DFT-PBE predicts that La2Sb [I4/mmm] (-2% biaxial strain in the (001) plane) has a cell parameter a of 4.560 Å, a unit-cell parameter c of 18.46 Å, a density of 6.913 g/cm³, an average distance from each atom to its closest neighbor of 3.290 Å, a shortest bond length from Sb to its first coordination sphere of 3.323 Å and a longest Sb bond length in the first coordination shell of 3.410 Å. Measurements on unstrained La2Sb (I4/mmm) find a = 4.626, c = 18.06 Å (powder, 298 K, X-ray diffraction) and a density of 6.87 g/cm³ (298 K, X-ray density). DFT (LDA) predicts that Cu4Ni [C2/m] (biaxially strained by -0.5% in the (100) plane) has a cell parameter a of 8.207 Å, a unit cell dimension b of 2.464 Å, a unit-cell parameter c of 6.035 Å, a density of 9.738 g/cm³, an average distance from each atom to its closest neighbor of 2.449 Å and a shortest bond length from Ni to its first coordination sphere of 2.452 Å. DFT-PBE gives R8 Si [R-3] (at 2.5 GPa) a cell parameter a of 9.373 Å, a unit-cell parameter c of 5.600 Å, a density of 2.627 g/cm³ and an average distance from each atom to its closest neighbor of 2.360 Å. Measurements on Si (phase not stated) at ambient pressure find a density of 2.33 g/cm³ (77 K). PBE+U gives Fe4EuKAs4 [P4/mmm] a cell parameter a of 3.935 Å and a unit-cell parameter c of 12.64 Å. r²SCAN+D3(BJ) predicts that BiGaSe2Te [P3m1] (at 0.5 GPa) has a cell parameter a of 4.007 Å, a unit-cell parameter c of 28.75 Å, a density of 7.030 g/cm³, an average distance from each atom to its closest neighbor of 2.795 Å, a shortest bond length from Ga to its first coordination sphere of 2.580 Å and a longest Ga bond length in the first coordination shell of 2.888 Å. DFT-PBEsol predicts that InCsCl4 [P42/nmc] (biaxially strained by -1.5% in the (001) plane) has a cell parameter a of 7.079 Å, a unit-cell parameter c of 8.802 Å, a density of 2.933 g/cm³, an average distance from each atom to its closest neighbor of 2.562 Å, a shortest bond length from Cs to its first coordination sphere of 3.554 Å and a longest Cs bond length in the first coordination shell of 3.554 Å. DFT-r2SCAN gives TiNb4CN4 [C2/m] (+1% uniaxial strain along [100]) a cell parameter a of 10.44 Å, a unit cell dimension b of 3.089 Å, a unit-cell parameter c of 7.639 Å, a density of 7.587 g/cm³, an average distance from each atom to its closest neighbor of 2.156 Å and a shortest bond length from N to its first coordination sphere of 2.131 Å. DFT-PBEsol predicts that α-Bi (biaxially strained by +0.75% in the (0001) plane) has a cell parameter a of 4.558 Å, a unit-cell parameter c of 11.53 Å, a density of 10.04 g/cm³, an average distance from each atom to its closest neighbor of 3.086 Å, a shortest bond length from Bi to its first coordination sphere of 3.086 Å and a longest Bi bond length in the first coordination shell of 3.449 Å. As measured, unstrained Bi (rhombohedral, R-3m) has a = 4.546 Å and a density of 9.8 g/cm³ (298 K). DFT-PBEsol predicts that ZnCuS2 [C2/m] has a cell parameter a of 6.636 Å, a unit cell dimension b of 3.435 Å, a unit-cell parameter c of 5.979 Å, a density of 4.966 g/cm³, an average distance from each atom to its closest neighbor of 2.310 Å and an interaxial angle β in the conventional cell of 108.7 deg. PBE+U predicts that NiTlO2 [P63/mmc] has a cell parameter a of 3.194 Å and a unit-cell parameter c of 25.31 Å. DFT-PBEsol gives CoLi2Cl4 [Cmmm] a cell parameter a of 7.163 Å, a unit cell dimension b of 10.05 Å, a unit-cell parameter c of 3.564 Å, a density of 2.779 g/cm³, an average distance from each atom to its closest neighbor of 2.437 Å and a shortest bond length from Co to its first coordination sphere of 2.402 Å. Experiment gives it a = 7.139, b = 10.19, c = 3.594 Å (low temperature orthorhombic, 3.5 K, neutron powder diffraction, on the paper's own axes). DFT-PBEsol predicts that AgNaO [F-43m] has a cell parameter a of 5.592 Å, a density of 5.577 g/cm³ and an average distance from each atom to its closest neighbor of 2.422 Å. rev-vdW-DF2 gives Sn4S2SeTe [Pm] (+1% biaxial strain in the (100) plane) a cell parameter a of 4.546 Å, a unit cell dimension b of 4.202 Å, a unit-cell parameter c of 11.72 Å, a density of 5.531 g/cm³, an average distance from each atom to its closest neighbor of 2.716 Å and a shortest bond length from S to its first coordination sphere of 2.618 Å. DFT-PBEsol gives ilmenite BiAgO3 (biaxially strained by -2.4% in the (0001) plane) a cell parameter a of 5.566 Å, a unit-cell parameter c of 15.98 Å, a density of 8.477 g/cm³, an average distance from each atom to its closest neighbor of 2.157 Å, a shortest bond length from Bi to its first coordination sphere of 2.121 Å and a longest Bi bond length in the first coordination shell of 2.187 Å. Experiment gives unstrained BiAgO3 (R-3) a = 5.641, c = 16.118 Å (neutron powder diffraction). Experiment gives unstrained BiAgO3 (ilmenite-type, R-3) a density of 8.18 g/cm³ (296 K, from unit cell, neutron powder diffraction). DFT-PBEsol gives AlSc2N3 [P-3m1] (uniaxial strain ∥ [1-100]: +3%) a cell parameter a of 3.142 Å, a unit-cell parameter c of 7.457 Å, a density of 4.221 g/cm³, an average distance from each atom to its closest neighbor of 2.144 Å, a shortest bond length from Sc to its first coordination sphere of 2.203 Å and a longest Sc bond length in the first coordination shell of 2.249 Å. DFT-PBE gives SnInAg6 [P4/mmm] (biaxially strained by +1.5% in the (001) plane) a cell parameter a of 4.355 Å, a unit-cell parameter c of 8.146 Å, a density of 9.468 g/cm³, an average distance from each atom to its closest neighbor of 2.976 Å, a shortest bond length from In to its first coordination sphere of 2.972 Å and a longest In bond length in the first coordination shell of 3.079 Å. DFT-PBEsol predicts that SnSi5C6 [P3m1] (at 1.5 GPa) has a cell parameter a of 3.150 Å, a unit-cell parameter c of 15.54 Å, a density of 4.119 g/cm³, an average distance from each atom to its closest neighbor of 1.892 Å, a shortest bond length from C to its first coordination sphere of 1.837 Å and a longest C bond length in the first coordination shell of 2.044 Å. DFT-PBEsol predicts that VHfO4 [R-3m] has a cell parameter a of 3.468 Å, a unit-cell parameter c of 16.65 Å, a density of 8.429 g/cm³ and an average distance from each atom to its closest neighbor of 2.060 Å. DFT-PBE gives LiCoF4 [P21/c] (-3% uniaxial strain along [100]) (remark: not the ground state) a cell parameter a of 5.364 Å, a unit cell dimension b of 4.845 Å, a unit-cell parameter c of 5.594 Å, a density of 3.522 g/cm³, an average distance from each atom to its closest neighbor of 1.917 Å and a shortest bond length from F to its first coordination sphere of 1.836 Å. Measurements on LiCoF4 (P21/c) find a = 5.435, b = 4.653, c = 5.539 Å (170 K, neutron powder diffraction, on the paper's own axes). DFT-PBEsol predicts that In2AlSb3 [P3m1] has a cell parameter a of 4.529 Å, a unit-cell parameter c of 11.07 Å, a density of 5.254 g/cm³ and an average distance from each atom to its closest neighbor of 2.741 Å. DFT-PBEsol gives CrAgSeTe [R3m] (biaxially strained by +3% in the (0001) plane) a cell parameter a of 4.432 Å, a unit-cell parameter c of 18.72 Å, a density of 5.732 g/cm³, an average distance from each atom to its closest neighbor of 2.467 Å, a shortest bond length from Te to its first coordination sphere of 2.662 Å and a longest Te bond length in the first coordination shell of 2.812 Å. DFT-PBE predicts that SnGe [P63mc] (+0.8% uniaxial strain along [11-20]) has a cell parameter a of 4.388 Å, a unit-cell parameter c of 7.186 Å, a density of 5.275 g/cm³, an average distance from each atom to its closest neighbor of 2.688 Å, a shortest bond length from Ge to its first coordination sphere of 2.688 Å and a longest Ge bond length in the first coordination shell of 2.702 Å. DFT-PBE predicts that Ga8N5P3 [P3m1] has a cell parameter a of 3.465 Å, a unit-cell parameter c of 22.89 Å, a density of 5.029 g/cm³, an average distance from each atom to its closest neighbor of 2.069 Å, a shortest bond length from P to its first coordination sphere of 2.250 Å and a longest P bond length in the first coordination shell of 2.403 Å. DFT-PBEsol gives GeSi2N4 [Pm] (at 1.5 GPa) a cell parameter a of 7.739 Å, a unit cell dimension b of 2.961 Å, a unit-cell parameter c of 7.748 Å, a density of 3.983 g/cm³, an average distance from each atom to its closest neighbor of 1.751 Å and a shortest bond length from Si to its first coordination sphere of 1.719 Å.